{"formula": "zirconium oxide (ZrO₂)", "sg": "Ccce", "case": "yttrium substitutional on zirconium (YZr), +2% (110) epitaxial strain, dopant fraction 1/8", "xc": "hybrid DFT (HSE06)", "computed widest band gap in the vicinity of the Fermi level [eV]": 5.462, "computed occupied-unoccupied gap [eV]": 0.000, "total magnetic moment per cell [μB]": 1, "maximum site-projected spin moment [μB]": 0.080, "experiment": "undoped ZrO2 (phase not stated): band gap 5.7 eV (approximate)"}
{"formula": "barium sulfide (BaS₂)", "sg": "C2/c", "case": "neutral oxygen at an interstitial site (Oᵢ), 24 atoms per supercell", "xc": "DFT-PBE", "computed widest band gap in the vicinity of the Fermi level [eV]": 1.368, "computed occupied-unoccupied gap [eV]": 1.368, "experiment": "BaS2 (C2/c): band gap 2.72 eV (nanostructure, diffuse reflectance)"}